Computed values

LAK predicts that SnO2 in P41212 (at 6 GPa) (remark: doubtful: it includes the strain energy of another functional's geometry) has an enthalpy relative to the P6222 phase of -857.1 meV/atom.
CHGNet 0.3.0 (machine-learned potential) predicts that CsLaNF in R3m (+1.5% uniaxial strain along [11-20]) has an elastic strain energy of 1.070 meV/atom and a stress along the uniaxial loading direction (positive for tension) of 0.913 GPa.
r2SCAN gives CMoNTa in P3m1 a lattice parameter a of 2.925 angstrom, a c of 17.31 angstrom, a density of 11.76 g/cc and a mean NN distance of 2.209 angstrom.
PBEsol gives Cs2Cu2Se4Ti in P42/mcm (external pressure of 1 GPa) a lattice parameter a of 5.738 angstrom, a c of 14.04 angstrom, a density of 5.438 g/cc, a mean NN distance of 2.668 angstrom, a shortest Cs nearest-neighbour distance of 3.586 angstrom and a maximum first-shell bond length around cesium of 4.184 angstrom. In the lab, Cs2Cu2Se4Ti (P42/mcm) at ambient pressure shows a = 5.852 Å (153 K, X-ray diffraction).
vdW-DF-C09 predicts that O6SnSr2Zr in Amm2 (external pressure of 4 GPa) has an electron band mass of 0.31 m_0.
PBE gives AlScZr2 in Fm-3m a density of 5.012 g/cc, a mean NN distance of 3.014 angstrom, a lattice parameter a of 6.960 angstrom and an avg. NN distance at the Sc site (8 neighbors) of 3.014 angstrom.
PBE gives rock-salt CrN in Fm-3m (remark: not the ground state) a DOS near EF (about ±0.2 eV) of 1.158 states/eV per atom, a mean Fermi velocity ⟨vF⟩ of 2.148 10⁵ m/s, a spin polarization ratio near the Fermi energy of 71.54 % and a maximum atom-resolved spin moment of 2.417 Bohr magnetons. In experiments on it, the ordered moment is 2.4 μB (for Cr, in the orthorhombic phase below the Néel point, by neutron diffraction).
revPBE gives BrCrMgP in Pmm2 (under +3% shear between [010] and [001]) a DOS near EF (about ±0.2 eV) of 0.405 states/eV per atom, a mean Fermi velocity ⟨vF⟩ of 2.757 10⁵ m/s, a spin polarization ratio near the Fermi energy of 100 % and a maximum atom-resolved spin moment of 3.334 Bohr magnetons.